Within DFT (PBEsol), CaMoSe4 (I41/a) is found to have a heat of formation of -0.64 eV per atom. Within MS1, molybdenum phosphide (P-6m2) is found to have a heat of formation of -0.55 eV per atom. ordered Rb₂Se₀.₅Te₀.₅ (R-3m) was studied in r2SCAN meta-GGA, where its heat of formation equals -1.23 eV per atom. TiS3 (Cmcm) was studied in rVV10, where its heat of formation equals -1.13 eV per atom. Mg₂ScPd₂ intermetallic (C2/m) was studied in r2SCAN meta-GGA, where its heat of formation equals -0.63 eV per atom. Within DFT (PBEsol), Ra2LaBiO6 (R-3) is found to have a heat of formation of -2.39 eV per atom. Within DFT-LDA, ZnCd2Al3Bi3Te3 (Cm) (remark: doubtful: it includes the strain energy of another functional's geometry) is found to have a heat of formation of -0.13 eV per atom. Within HSE06 hybrid DFT, calcium titanate (R-3) is found to have a heat of formation of -3.28 eV per atom. In experiments on CaTiO3 (Pnma), the formation enthalpy is -1661 kJ/mol (298 K, Kubaschewski's thermochemical tables). ordered InGaTe₁.₅Se₁.₅ (Cm) was studied in HSE06+D3(BJ), where its heat of formation equals -0.48 eV per atom. MgZn₂S₃ (magnesium zinc sulfide) (Cmc2₁) was studied in SevenNet-l3i5 (machine-learned potential), where its heat of formation equals -1.01 eV per atom. Within DFT (PBEsol), Sr₂Ca₂Bi₂S (strontium calcium bismuth sulfide) (I4/mmm) is found to have a heat of formation of -1.30 eV per atom. Within r2SCAN meta-GGA, K₄OI₂ (I4/mmm) is found to have a heat of formation of -1.59 eV per atom. RuIr₂Cu intermetallic (P4/mmm) was studied in PET-OMat-S (machine-learned potential), where its heat of formation equals 0.04 eV per atom. Sr2Ag6AlGa3 (P-6m2) was studied in DFT (PBEsol), where its heat of formation equals -0.27 eV per atom. MgHgSn2As4 (I-4) was studied in vdW-DF3-opt2, where its heat of formation equals -0.13 eV per atom. Within optB88-vdW, TiCuPt intermetallic (P6₃/mmc) (remark: doubtful: it includes the strain energy of another functional's geometry) is found to have a heat of formation of -0.59 eV per atom.